orthorhombic scandium indium yttrium nitride (Sc2InYN4) in Cmmm | r²SCAN | density ρ: 5.780 g/cm³ | mean nearest-neighbour distance: 2.311 Å | cell length a: 6.509 Å | lattice constant b: 9.366 Å | unit-cell parameter c: 3.295 Å | average of the 6 shortest interatomic distances from the Y site: 2.331 Å
orthorhombic Y3ScAs3S in Amm2 | r²SCAN | density ρ: 5.153 g/cm³ | mean nearest-neighbour distance: 2.795 Å | cell length a: 4.028 Å | lattice constant b: 11.30 Å | unit-cell parameter c: 8.048 Å | average distance between Sc and its 6 nearest neighbours: 2.789 Å
tetragonal CuAl2AsS2 in I-4m2 | HSE | density ρ: 3.544 g/cm³ | mean nearest-neighbour distance: 2.330 Å | cell length a: 3.841 Å | unit-cell parameter c: 16.30 Å | average of the 4 shortest interatomic distances from the Al site: 2.360 Å
Ta3NbRe2 in P4/mmm | r²SCAN | density ρ: 16.67 g/cm³ | mean nearest-neighbour distance: 2.776 Å | cell length a: 3.205 Å | unit-cell parameter c: 9.777 Å | average of the 8 shortest interatomic distances from the Re site: 2.765 Å
ZnHg3S4 in Amm2 | r²SCAN | density ρ: 6.484 g/cm³ | mean nearest-neighbour distance: 2.440 Å | cell length a: 4.102 Å | lattice constant b: 10.19 Å | unit-cell parameter c: 9.747 Å | average distance between Zn and its 4 nearest neighbours: 2.379 Å
tetragonal intermetallic Ta2V2WFe in P4mm | r²SCAN (remark: doubtful) | density ρ: 12.99 g/cm³ | mean nearest-neighbour distance: 2.647 Å | cell length a: 3.100 Å | unit-cell parameter c: 9.356 Å | average of the 14 shortest interatomic distances from the Fe site: 2.835 Å
LiZnSeCl in R3m | r²SCAN | density ρ: 3.498 g/cm³ | mean nearest-neighbour distance: 2.409 Å | cell length a: 3.978 Å | unit-cell parameter c: 19.41 Å | average of the 4 shortest interatomic distances from the Zn site: 2.419 Å
Hg2SSe in P63mc | r²SCAN | density ρ: 7.656 g/cm³ | mean nearest-neighbour distance: 2.592 Å | cell length a: 4.279 Å | unit-cell parameter c: 14.02 Å | average of the 4 shortest interatomic distances from the Hg site: 2.624 Å
BaCdO2 in Pnma | r²SCAN | density ρ: 6.913 g/cm³ | mean nearest-neighbour distance: 2.366 Å | cell length a: 6.163 Å | lattice constant b: 3.670 Å | unit-cell parameter c: 11.97 Å | average of the 7 shortest interatomic distances from the Ba site: 2.775 Å; vs measured: a = 6.168, b = 3.66, c = 11.95 Å (diffraction, on the paper's own axes)
hexagonal yttrium scandium platinum silicide (Y3Sc3PtSi2) in P-62m | GGA-PBEsol | density ρ: 5.485 g/cm³ | mean nearest-neighbour distance: 2.878 Å | cell length a: 7.392 Å | unit-cell parameter c: 4.176 Å | average of the 9 shortest interatomic distances from the Pt site: 2.863 Å
Ta2Nb2Pt in Cm | r²SCAN | density ρ: 14.19 g/cm³ | mean nearest-neighbour distance: 2.807 Å | cell length a: 10.11 Å | lattice constant b: 3.401 Å | unit-cell parameter c: 7.145 Å | angle β between the conventional lattice vectors a and c: 134.9 deg
Na3VS3Se in R3m | HSE | density ρ: 1.504 g/cm³ | mean nearest-neighbour distance: 2.401 Å | cell length a: 9.873 Å | unit-cell parameter c: 11.57 Å | average of the 4 shortest interatomic distances from the Na site: 2.818 Å